DFT results

| Compound | Symmetry | Case | Method | Remark | Volume [Å³/atom] | experiment |
|---|---|---|---|---|---|---|
| B3AlP2Sb2 | P3m1, trigonal | - | PBEsol | - | 17 | - |
| In4N2PAs | I-42m | - | r²SCAN+D3(BJ) | - | 21 | - |
| AuBS2 | P2_1, monoclinic | - | LDA | - | 17 | - |
| Hf6Nb2VIn3 | Cmmm, orthorhombic | - | HSE06 | doubtful | 21 | - |
| Rh2As2SeS | P2_1, monoclinic | - | PET-OMAD-S+D3(BJ) (machine-learned potential) | - | 16 | - |
| In3GaAl2As6 | P3m1, trigonal | - | PET-MAD-S 1.6+D3(BJ) (machine-learned potential) | - | 25 | - |
| La3Zr2N4 | P-3m1, trigonal | - | LAK | - | 18 | - |
| Sn3Pb2Si3 | P3m1, trigonal | +0.5% equibiaxial strain in (10-10) | PBEsol | - | 30 | - |
| HfTaZnGa | I-4m2, tetragonal | - | LDA | - | 16 | - |
| Al4AsSb3 | Pmm2, orthorhombic | - | r²SCAN50 | - | 27 | - |
| Al3NP2 | P3m1, trigonal | at 10 gigapascals | SCAN+rVV10 | - | 15 | - |
| orthorhombic NiGe | - | - | HSEsol | - | 13 | volume = 13.40 Å³/atom (diffraction) |